According to r2SCAN+rVV10, Sc2RuNi (P4/mmm) (remark: doubtful) has an average Fermi velocity of 4.100 10⁵ m/s. At the r2SCAN level, CsCl-type CoAl shows a highest phonon frequency at q = 0 for the cell used in the calculation of 407.8 cm-1, a VRH Poisson's ratio of 0.220, a longitudinal wave velocity of the polycrystalline aggregate of 7.771 km s⁻¹, an isotropic aggregate V_S of 4.658 km s⁻¹ and a θ_D from the mean sound velocity of 685.3 K. In experiments on it, the Debye temperature is 630 K (calorimetric, adiabatic low-temperature calorimetry). According to SevenNet-l3i5 (machine-learned potential), Au2In2SnSb (R3m) has an elastic tensor component C11 of 72.08 GPa, an elastic tensor component C12 of 60.83 GPa, an elastic tensor component C13 of 63.40 GPa, an elastic tensor component C33 of 72.70 GPa and an elastic tensor component C44 of 3.12 GPa. According to r2SCAN, Ag2CdVTe4 (I-42m) ([001] axis strained uniaxially by -0.5%) has a mean atomic volume of 32 Å3/atom. According to r2SCAN+D3(BJ), In4AsP3 (Pm-3m) ([110] axis strained uniaxially by -1%) has a density of states within about 0.2 eV of the Fermi energy of 0.560 states/eV per atom. At the HSE06 level, Zn2Si (Fm-3m) shows a mean atomic volume of 17 Å3/atom. According to HSE06, InAl3Ga3P4Sb3 (Cm) ((001) in-plane biaxial strain of +3%) has a theoretical E_g^dir of 1.026 eV, an energy difference ΔE with respect to the unstrained lattice of 16.82 meV per atom and an average of the two in-plane principal stresses (tension taken as positive) of 3.551 GPa. According to PBEsol, LuTaO4 (Cmcm) (in the LuVO4 lattice) has a lowest zone-centre optic mode frequency (negative when imaginary) of 50.35 cm-1, an average electronic part of the relative permittivity of 3.859 and a zero-frequency electronic refractive index (directional average) of 1.964. Experimentally, unstrained LuTaO4 (M'-type fergusonite, P2/a, P2/c) has an electronic permittivity of 4.18 (ceramic, 300 K, infrared reflectivity fit). According to HSE06, YRh2NiB (P4/mmm) ([100] axis strained uniaxially by -2%) (remark: without LO-TO splitting) has an ω_max(Γ) of 572 cm-1. At the r2SCAN level, Be2CdZn2Te5 (R3m) shows a lowest zone-centre optic mode frequency (negative when imaginary) of 28.72 cm-1, an average electronic part of the relative permittivity of 7.418 and a zero-frequency electronic refractive index (directional average) of 2.724. At the HISS level, L12 Pt3Ga shows a density of states within about 0.2 eV of the Fermi energy of 0.494 states/eV per atom and an average Fermi velocity of 4.320 10⁵ m/s. According to PBEsol, MgGaInSe2Te2 (C2) (remark: doubtful) has a total (electronic + ionic) dielectric constant of 12. At the PBEsol level, HCdOF (Pnma) shows a theoretical E_g^dir of 1.853 eV. At the PET-OMat-S (machine-learned potential) level, NaAgZnSiTe4 (I-4) shows an elastic tensor component C44 of 10.65 GPa, a highest phonon frequency at q = 0 for the cell used in the calculation of 332.8 cm-1 and a VRH Poisson's ratio of 0.375. At the PET-OMat-S (machine-learned potential) level, IrPdCuGa (F-43m) (at 5 GPa) shows a lowest zone-centre optic mode frequency (negative when imaginary) of 150.4 cm-1. According to r2SCAN, Ge3C (Imm2) (remark: without LO-TO splitting) has an ω_max(Γ) of 568 cm-1. According to HSE06, CdB2O4 (Cccm) has a theoretical E_g^dir of 4.922 eV. According to PBEsol0, LiFeF6 (R-3) ([0001]–[11-20] shear strain: +5.4%) has a lowest zone-centre optic mode frequency (negative when imaginary) of 79.01 cm-1. According to PBEsol, Sn4BN3 (Pm-3m) has a lowest zone-centre optic mode frequency (negative when imaginary) of 31.58 cm-1. At the PBEsol level, Zn2PbGeP4 (I-4) shows an E_f of -0.1 eV/atom. At the HISS level, chalcopyrite CuGaSe2 (I-42d) (+1% biaxial strain in the (100) plane) (remark: without LO-TO splitting) shows an ω_max(Γ) of 255 cm-1. When unstrained CuGaSe2 (I-42d) is measured, the highest zone-centre phonon is 257 cm⁻¹ (polarised infrared reflectivity). At the OFR2 level, YPd (Cmcm) (-2.4% uniaxial strain along [010]) shows a mean atomic volume of 22 Å3/atom. According to HSE06+BSE, Y6WO12 (R-3) ([0001] axis strained uniaxially by -2.4%) has a ground-state direct-exciton binding energy of 1.103 eV, a lowest dipole-allowed exciton energy of 4.034 eV and a RI at 589 nm (incl. excitons) of 2.163. At the r2SCAN+SOC level, Ba2La2Ag2SeS5 (Cm) shows a theoretical E_g of 1.6 eV.